{"formula": "ordered Si0.5Ge0.5", "sg": "Imm2", "xc": "GFN1-xTB (tight binding)", "Hill-averaged shear modulus GH [GPa]": 38.86, "VRH-averaged elastic modulus E [GPa]": 99.69}
{"formula": "NiCuFe2", "sg": "P3m1", "xc": "EAM (force field)", "Hill-averaged shear modulus GH [GPa]": 39.57, "VRH-averaged elastic modulus E [GPa]": 107.8, "stiffness matrix element C11 [GPa]": 200.1, "stiffness matrix element C12 [GPa]": 139.1, "stiffness matrix element C13 [GPa]": 63.49, "stiffness matrix element C33 [GPa]": 241.1}
{"formula": "ordered In0.2Al0.8N", "sg": "R-3m", "case": "biaxially strained by -0.75% in the (0001) plane", "xc": "mBJ", "calculated electronic band gap [eV]": 4.1, "experiment": "In0.2Al0.8N (alloy, P63mc): band gap 4.44 eV (film, in the basal plane, 300 K, spectroscopic ellipsometry)"}
{"formula": "Bi2SbGaTe6", "sg": "Cm", "case": "biaxially strained by +1% in the (100) plane", "xc": "rev-vdW-DF2", "unit-cell parameter a [Å]": 20.25, "b lattice parameter [Å]": 4.329, "c-axis length [Å]": 7.564, "mass density [g/cm^3]": 6.962, "mean nearest-neighbour distance [Å]": 2.970, "shortest Bi–neighbor distance in the first coordination shell [Å]": 3.091}
{"formula": "ordered In0.5Ga0.5N", "sg": "Pmc21", "xc": "DFT (LDA)", "remark": "doubtful: it includes the strain energy of another functional's geometry", "formation energy [eV/atom]": -0.6}
{"formula": "ordered CdSe0.8Te0.2", "sg": "Imm2", "xc": "DFT-PBEsol", "formation energy [eV/atom]": -0.5}
{"formula": "SiO2 (silicon dioxide)", "sg": "P1", "case": "biaxially strained by -0.5% in the (001) plane", "xc": "HSE06@PBE", "calculated electronic band gap [eV]": 7.5, "experiment": "unstrained SiO2 (quartz, P3121): band gap 9.0 eV (approximate)"}
{"formula": "Fe7Ge4", "sg": "P-6m2", "xc": "DFT (LDA)", "density of states within about 0.4 eV of the Fermi energy [states/eV per atom]": 1.049, "spin polarization around the Fermi energy [%]": -35.73, "maximum atom-resolved spin moment [μB]": 2.207}
{"formula": "PbSi2CGe2", "sg": "Imm2", "xc": "DFT (LDA)", "remark": "without LO-TO splitting", "ω_max(Γ) [1/cm]": 823}
{"formula": "MoRu11", "sg": "Pmm2", "case": "+2% [100] uniaxial strain", "xc": "GFN1-xTB (tight binding)", "elastic strain energy [meV atom⁻¹]": 5.274, "uniaxial stress (+ tensile, − compressive) [GPa]": 5.534}
{"formula": "ordered PbHf0.5Ti0.5O3", "sg": "I4mm", "xc": "HSE03", "calculated minimum direct band gap [eV]": 3.671}
{"formula": "Mo4SSeTe6", "sg": "Pm", "case": "+0.75% uniaxial strain along [010]", "xc": "DFT (r2SCAN)", "me* [m_0]": 0.59}
{"formula": "Cr5Rb3O9", "sg": "P31m", "xc": "PBE+U", "unit-cell parameter a [Å]": 9.025, "c-axis length [Å]": 6.009}
{"formula": "MoTiHf2N4", "sg": "P4mm", "case": "at 6 GPa", "xc": "DFT-PBE", "calculated electronic band gap [eV]": 0.0}
{"formula": "Zr2Si3C3Sn2", "sg": "P3m1", "case": "on the lattice of Ge2Si3C3Sn2", "xc": "rev-vdW-DF2", "mean nearest-neighbour distance [Å]": 2.114, "average distance from the Zr site to the atoms in its nearest-neighbour shell [Å]": 2.737}
{"formula": "ordered Ga0.625Al0.375N", "sg": "Cm", "xc": "DFT-PBEsol", "me* [m_0]": 0.22}
{"formula": "InBiSe3", "case": "two-dimensional (2D) nanosheet", "xc": "DFT-PBEsol", "minimum optical phonon frequency ω_min at the Γ point (imaginary modes negative) [1/cm]": 31.89}
{"formula": "Sn6W6Lu", "sg": "P6/mmm", "xc": "DFT (r2SCAN)", "remark": "doubtful: it includes the strain energy of another functional's geometry", "formation energy [eV/atom]": 0.2}
{"formula": "ordered InP0.5Sb0.5", "sg": "P3m1", "xc": "optB88-vdW", "Hill-averaged shear modulus GH [GPa]": 20.62, "VRH-averaged elastic modulus E [GPa]": 53.55, "stiffness matrix element C11 [GPa]": 72.91, "stiffness matrix element C12 [GPa]": 33.48, "stiffness matrix element C13 [GPa]": 23.70, "stiffness matrix element C33 [GPa]": 91.49}
{"formula": "WSSe", "case": "two-dimensional (2D) nanosheet, uniaxially strained by +2% along a shortest lattice vector", "xc": "WC", "remark": "doubtful", "hole effective mass mh* harmonically averaged over directions [m_0]": 0.403}
{"formula": "InScO2Se", "sg": "P2/m", "case": "at 10 GPa", "xc": "DFT-PBE", "atomic volume [Å³ per atom]": 16}
{"formula": "α-copper indium diselenide", "case": "+0.75% [110] uniaxial strain", "xc": "MACE-MPA-0 (machine-learned potential)", "elastic strain energy [meV atom⁻¹]": 0.230, "uniaxial stress (+ tensile, − compressive) [GPa]": 0.387}
{"formula": "Fe2CoNi", "sg": "P-6m2", "xc": "DFT (LDA)", "density of states within about 0.2 eV of the Fermi energy [states/eV per atom]": 1.701, "mean Fermi velocity ⟨vF⟩ [10⁵ m/s]": 2.089, "spin polarization around the Fermi energy [%]": 25.98, "maximum atom-resolved spin moment [μB]": 1.711}
{"formula": "PdAu3Sb", "sg": "P2/m", "xc": "DFT (LDA)", "calculated electronic band gap [eV]": 0.0}